Computed values

WMoSeTe3 (space group No. 31), freestanding sheet, 2-layer-thick film
functional: HSE06 hybrid DFT
remark: doubtful
valence band maximum below the vacuum level: 5.37 eV

(100)-oriented K2NaNbSe4 surface (space group No. 121), slab thickness = 12.0 Å
functional: HISS
valence band maximum below the vacuum level: 6.45 eV

(110)-oriented Cd2SeTe surface (space group No. 122), slab thickness = 8.9 Å
functional: r2SCAN meta-GGA
valence band maximum below the vacuum level: 5.77 eV

calcium nitride (Ca3N2) (space group No. 164), (10-11) surface plane, slab thickness = 14.8 Å
functional: DFT (PBEsol)
valence band maximum below the vacuum level: 2.45 eV

(110)-oriented LaRu2AlO6 surface (space group No. 31), slab thickness = 8.9 Å
functional: r2SCAN meta-GGA
valence band maximum below the vacuum level: 4.00 eV

(010)-oriented Ca2ZnNAs surface (space group No. 11), slab thickness = 5.7 Å
functional: r2SCAN meta-GGA
valence band maximum below the vacuum level: 3.94 eV

MgMn2Cl6 (space group C2/m), sheet, 1 layer
functional: HISS
remark: not the ground state
valence band maximum below the vacuum level: 8.51 eV

lanthanum lutetium oxide (LaLuO3) (space group No. 194), (11-20) surface plane, slab thickness = 7.6 Å
functional: DFT (PBEsol)
valence band maximum below the vacuum level: 4.42 eV

(11-20)-oriented RbScGeBr6 surface (space group No. 149), slab thickness = 14.0 Å
functional: r2SCAN meta-GGA
valence band maximum below the vacuum level: 6.68 eV

aluminum oxide (Al2O3) (space group No. 14), (010) surface plane, slab thickness = 12.0 Å
functional: mBEEF
valence band maximum below the vacuum level: 7.77 eV

InGa3Te2Se2 (space group Cm), sheet, 1 layer
functional: rev-vdW-DF2
remark: doubtful
valence band maximum below the vacuum level: 5.44 eV

In3Ga2P3Sb2 (space group Cm), (010) surface, 8.4 Å film
functional: r2SCAN meta-GGA
valence band maximum below the vacuum level: 5.19 eV

(100)-oriented SrCu2SiS4 surface (space group No. 121), slab thickness = 12.3 Å
functional: HSE03
valence band maximum below the vacuum level: 5.48 eV

rhombohedral tungsten disulfide, freestanding sheet, 2-layer-thick film
functional: r2SCAN+D3(BJ)
remark: doubtful
valence band maximum below the vacuum level: 5.48 eV
experiment: WS2 (R3m): ionisation energy = 5.74 eV (film, 1 layer)

(11-20)-oriented SrMgSe2 surface (space group No. 166), slab thickness = 10.3 Å
functional: r2SCAN meta-GGA
valence band maximum below the vacuum level: 4.41 eV

(010)-oriented Cd2ZnSeTe2 surface (space group No. 8), slab thickness = 8.8 Å
functional: r2SCAN-L
valence band maximum below the vacuum level: 5.53 eV

(11-20)-oriented KMgSbCl6 surface (space group No. 149), slab thickness = 10.0 Å
functional: DFT (PBEsol)
valence band maximum below the vacuum level: 6.93 eV

(100)-oriented MgZn2S3 surface (space group No. 36), slab thickness = 11.6 Å
functional: TASK
valence band maximum below the vacuum level: 6.88 eV

SnSe (space group I4/m), (110) surface, 12.1 Å film
functional: mBEEF
valence band maximum below the vacuum level: 5.55 eV
experiment: SnSe (orthorhombic (GeS-type, Pnma)): ionisation energy = 4.92 eV ((100) face, XPS secondary cut-off)

In2S (space group P31m), (10-10) surface, 5.7 Å film
functional: BEEF-vdW
valence band maximum below the vacuum level: 4.14 eV

MgAg2GeTe4 (space group I-42m), (100) surface, 15.8 Å film
functional: mBEEF
valence band maximum below the vacuum level: 5.96 eV

ZrSHBr, neutral missing zirconium atom in a sheet, 48 atoms per supercell
functional: r2SCAN+rVV10
remark: doubtful
valence band maximum below the vacuum level: 5.25 eV

(11-20)-oriented NaTl2CrCl6 surface (space group No. 164), slab thickness = 6.9 Å
functional: DFT (PBEsol)
valence band maximum below the vacuum level: 5.98 eV

Pb2SnSeTe2 (space group P3m1), (11-20) surface, 6.7 Å film
functional: SCAN
valence band maximum below the vacuum level: 4.76 eV